DFT results

WC predicts that Li_{Au} in Au2LaSi2 in I4/mmm (1 of 10 replaced) has a density of states within about 0.4 eV of the Fermi level of 0.276 states/eV per atom.

DFT-PBE gives a (010)-oriented monoclinic hafnia surface in P21/c (film thickness 10.3 Å) a calculated smallest direct gap of 1.990 eV. In the lab, bulk HfO2 (monoclinic, P21/c) shows a smallest direct gap of 5.61 eV (powder, 300 K, diffuse reflectance).

MACE-MPA-0 (machine-learned potential) predicts that Va_{Nb}× in ilmenite-type sodium niobate in R-3 (40-atom supercell, elemental reference states) has a formation energy of 14.04 eV.

PBE+rVV10L predicts that a (010)-oriented tantala surface in Cmmm (film thickness 19.7 Å) has a calculated band gap of 0.95 eV. Experimentally, bulk Ta2O5 (phase not stated) has a band gap of 3.9 eV.

DFT-r2SCAN gives a neutral P vacancy (site 3 of 5) in In4AlP5 in Cm (30-atom cell, from the pure elements) a formation energy of 2.87 eV.

r²SCAN+SOC gives Zn_{Ge}× in Zn4CdCaGe2 in R-3m (32-atom simulation cell) a density of states within about 0.4 eV of the Fermi level of 0.310 states/eV per atom.

PBE+D3(BJ) gives MoZrS4 in Pmmn a formation energy of -1.15 eV/atom.

DFT-PBEsol gives BiNbLi2O6 in R-3 a lowest optical phonon at the zone centre (negative if imaginary) of 127.3 cm⁻¹.